First-principles data

YScRhNi (space group F-43m), neutral Sc-on-Rh antisite, 32-atom cell | PBEsol+SOC | N(E) within ~0.4 eV of EF: 0.707 states/eV per atom
AlPdMg₅ (space group P4/mmm), Sn_Mg (14-fold site), 1 in 20 | r2SCAN+rVV10 | N(E) within ~0.4 eV of EF: 0.319 states/eV per atom
(11-20)-oriented Mo₂C surface (space group R-3m), 10.4 Å film | PET-OMat-S (machine-learned potential) | γ_surf: 2.88 J m⁻²
CoCr₅ (space group Cmmm) | LDA | net magnetic moment μ: 0.00 μ_B/atom
W₆V₇Nb (space group Pm) | mBEEF (remark: doubtful: it includes the strain energy of another functional's geometry) | ΔH_mix relative to V₄W₃ (R-3m) and Nb₄W₃ (R-3m): 12.27 meV atom⁻¹
Ga₄CaSrO₈ (space group Imm2), neutral Oᵢ, 28-atom cell, from the pure elements | HSE06 | defect formation energy: 1.32 eV
AlAg₂Pd₂ (space group I4/mmm), neutral V_Pd, 25-atom cell, from the pure elements | PBEsol | defect formation energy: 1.89 eV
Pb₅SnSeTe₂S₃ (space group Pm) | AM05 | computed VBM–CBM gap: 0.48 eV
In₈La₂SrBa₅ (space group I4/mmm) | HSE06 | N(E) within ~0.4 eV of EF: 0.537 states/eV per atom
(100)-oriented Co₂Ge₃O₈ surface (space group C2/m), 9.5 Å film | r2SCAN | largest on-site spin moment: 2.595 μB
Mg3Y2Au4 (space group P-3m1), (10-10) surface, 8.2 Å film | PET-OMat-S (machine-learned potential) | γ_surf: 0.95 J m⁻²
AlInP₂ (space group Pm) | TASK | computed max. energy gap near EF: 2.468 eV | computed energy of the lowest unoccupied state relative to the highest occupied state: 2.468 eV; vs experiment: In0.5Al0.5P (zincblende random alloy, F-43m): smallest direct gap 2.6 eV (film, low-temperature optical absorption)
(11-20)-oriented Al₂MoWN₄ surface (space group P3m1), 4.5 Å film | r2SCAN+SOC | CBM depth below vacuum: 3.37 eV
Fe5NiAl6 (space group Cmmm), (010) surface, 12.1 Å film | MS-PBEl | net magnetic moment μ: 0.46 μ_B/atom
SnNi₈Sc₃ (space group Cm), neutral V_Ni (site 1 of 4), 36-atom cell, from the pure elements | r2SCAN+rVV10 | defect formation energy: 1.45 eV
AlGa₆InN₈ (space group F-43m), neutral V_N (next to 1 Al and 3 Ga), 32-atom cell, from the pure elements | HSE06 (remark: doubtful: it includes the strain energy of another functional's geometry) | defect formation energy: 4.48 eV
Nb₃Ta₅C₈ (space group P4/mmm), neutral V_Nb (site 1 of 2), 32-atom cell | r2SCAN+SOC | N(E) within ~0.4 eV of EF: 0.312 states/eV per atom
(010)-oriented Zn₂Au₂Pd₅ surface (space group C2/m), 7.9 Å film | r2SCAN+SOC (remark: doubtful: it includes the strain energy of another functional's geometry) | γ_surf: 1.48 J m⁻²
(11-20)-oriented Al₂Cu₂Ag₃ surface (space group R3m), 4.2 Å film | r2SCAN+SOC | N(E) within ~0.2 eV of EF: 0.458 states/eV per atom
GaV₄C₃ (space group P6₃/mmc) | v2-sregTM | N(E) within ~0.4 eV of EF: 0.424 states/eV per atom
(11-20)-oriented Ca₃SeC₃ surface (space group P-6m2), 6.1 Å film | PBEsol | computed smallest valence-to-conduction band gap at the same k-point: 0.324 eV
Ti₅Mg (space group P-6m2), neutral V_Ti (site 3 of 3), 24-atom cell | optB88-vdW | N(E) within ~0.4 eV of EF: 1.314 states/eV per atom
(001)-oriented Pd₈Pt₂Rh surface (space group C2/m), 17.7 Å film | r2SCAN | N(E) within ~0.2 eV of EF: 1.874 states/eV per atom
Pd₂Ta, slab model of the (001) surface, about 12 Å thick, with Pt for the outermost Pd | LDA | E_vac − EF: 5.75 eV